{"compound": "monoclinic PdCo2Pt5Ni2", "space_group": "P2/m, monoclinic", "system": "+2% [100] uniaxial strain", "method": "DFT (LDA)", "calculated VBM–CBM gap [eV]": 0.00}
{"compound": "orthorhombic InGaPSb", "space_group": "P2221, orthorhombic", "system": "+1% isotropic strain within the (001) plane", "method": "DFT-HSE06", "calculated VBM–CBM gap [eV]": 0.39}
{"compound": "weberite-type La3NbO7", "space_group": "Pnma, orthorhombic", "method": "GW (G0W0@r2SCAN)", "calculated VBM–CBM gap [eV]": 4.77, "lab value": "La3NbO7 (phase not stated): band gap = 3.9 eV (powder)"}
{"compound": "rhombohedral NdHgPO", "space_group": "R-3m, rhombohedral", "method": "DFT-PBEsol", "calculated VBM–CBM gap [eV]": 0.00}
{"compound": "tetragonal zinc tin antimonide (ZnSnSb2)", "space_group": "I-42d, tetragonal", "system": "-1% isotropic strain within the (110) plane", "method": "DFT-HSE06", "calculated VBM–CBM gap [eV]": 0.51, "lab value": "unstrained ZnSnSb2 (I-42d): band gap = 0.4 eV"}
{"compound": "rhombohedral In3Te4", "space_group": "R-3m, rhombohedral", "system": "+3% axial strain along [0001] at fixed cross-section", "method": "TM", "calculated VBM–CBM gap [eV]": 0.00}
{"compound": "monoclinic C8H10N2O3", "space_group": "Cc, monoclinic", "method": "r2SCAN+D4", "calculated VBM–CBM gap [eV]": 2.86}
{"compound": "rhombohedral BaMgC2N4", "space_group": "R-3m, rhombohedral", "method": "evGW0@r2SCAN", "calculated VBM–CBM gap [eV]": 4.32}
{"compound": "tetragonal LuCuSn2", "space_group": "P4/nmm, tetragonal", "method": "DFT-HSE06", "calculated VBM–CBM gap [eV]": 0.00}
{"compound": "cubic IrAg7", "space_group": "Fm-3m, cubic", "method": "DFT-HSE06", "calculated VBM–CBM gap [eV]": 0.00}
{"compound": "trigonal Ti6In2N", "space_group": "P-3m1, trigonal", "system": "under 3 GPa pressure", "method": "DFT-HSE06", "calculated VBM–CBM gap [eV]": 0.00}
{"compound": "cubic CaZrPb2O6", "space_group": "F-43m, cubic", "method": "DFT-HSE06", "calculated VBM–CBM gap [eV]": 4.17}
{"compound": "monoclinic In3AlGaPAs4", "space_group": "C2, monoclinic", "system": "-4.5% isotropic strain within the (100) plane", "method": "DFT-PBEsol", "calculated VBM–CBM gap [eV]": 0.31}
{"compound": "monoclinic digallium tetrabromide (GaBr2)", "space_group": "C2/m, monoclinic", "method": "r2SCAN+rVV10", "calculated VBM–CBM gap [eV]": 2.76}
{"compound": "cubic lanthanum hexaboride (LaB6)", "space_group": "Pm-3m, cubic", "system": "at the lattice parameters of CaB6", "method": "DFT-HSE06", "calculated VBM–CBM gap [eV]": 0.00}
{"compound": "rhombohedral BeCd6Te7", "space_group": "R3, rhombohedral", "method": "r2SCAN-L", "calculated VBM–CBM gap [eV]": 1.28}
{"compound": "orthorhombic MnGaAl3", "space_group": "Imma, orthorhombic", "system": "biaxially strained by +1.5% in the (001) plane, cell otherwise fixed", "method": "DFT-PBEsol", "calculated VBM–CBM gap [eV]": 0.00}
{"compound": "C12H16NiO2S8", "space_group": "P-1", "method": "DFT (LDA)", "calculated VBM–CBM gap [eV]": 0.57}
{"compound": "Zn2Hg3Te5", "space_group": "I-4m2", "method": "DFT-PBEsol", "calculated VBM–CBM gap [eV]": 0.00}
{"compound": "trigonal ordered ZrS0.2Se1.8", "space_group": "P3m1, trigonal", "method": "HSE06+D3", "calculated VBM–CBM gap [eV]": 1.00}
{"compound": "Hf2MnCo3", "space_group": "R-3m", "system": "-1.5% biaxial strain in the (0001) plane, other dimensions held", "method": "DFT-HSE06", "calculated VBM–CBM gap [eV]": 0.00}
{"compound": "cubic Rb3CoH6", "space_group": "Fm-3m, cubic", "system": "+2.4% isotropic strain within the (111) plane", "method": "PBEsol+DMFT", "calculated VBM–CBM gap [eV]": 1.36}
{"compound": "orthorhombic TiGeO4", "space_group": "Cmmm, orthorhombic", "system": "at the lattice parameters of ZrGeO4", "method": "PBE0", "calculated VBM–CBM gap [eV]": 3.03}
{"compound": "orthorhombic Al6PSb5", "space_group": "Pmmm, orthorhombic", "system": "under 6 GPa pressure", "method": "LAK", "calculated VBM–CBM gap [eV]": 0.00}
{"compound": "In2Al2PSb3", "space_group": "R3m", "method": "DFT-HSE06", "calculated VBM–CBM gap [eV]": 0.25}
{"compound": "Hf2Te", "space_group": "C2/m", "method": "r2SCAN+SOC", "calculated VBM–CBM gap [eV]": 0.00}
{"compound": "Pt5SSe8Te", "space_group": "P3m1", "system": "+2% biaxial strain in the (0001) plane", "method": "MN12-SX", "calculated VBM–CBM gap [eV]": 0.00}
{"compound": "orthorhombic V2Pt3", "space_group": "Immm, orthorhombic", "method": "DFT-r2SCAN", "calculated VBM–CBM gap [eV]": 0.00}
{"compound": "Ag2BiSbO4", "space_group": "C2", "system": "on the lattice of K2BiSbO4", "method": "evGW0@PBEsol", "calculated VBM–CBM gap [eV]": 2.31}
{"compound": "monoclinic NbWGe2Si2", "space_group": "C2/m, monoclinic", "system": "under 10 GPa pressure", "method": "DFT (LDA)", "calculated VBM–CBM gap [eV]": 0.00}
{"compound": "trigonal ordered CrS1.5Se0.5", "space_group": "P3m1, trigonal", "method": "PBEsol+DMFT", "calculated VBM–CBM gap [eV]": 0.20}
{"compound": "monoclinic TaMo3Se6Te2", "space_group": "Cm, monoclinic", "system": "-2% [100] uniaxial strain", "method": "r2SCAN+D3(BJ)", "calculated VBM–CBM gap [eV]": 0.00}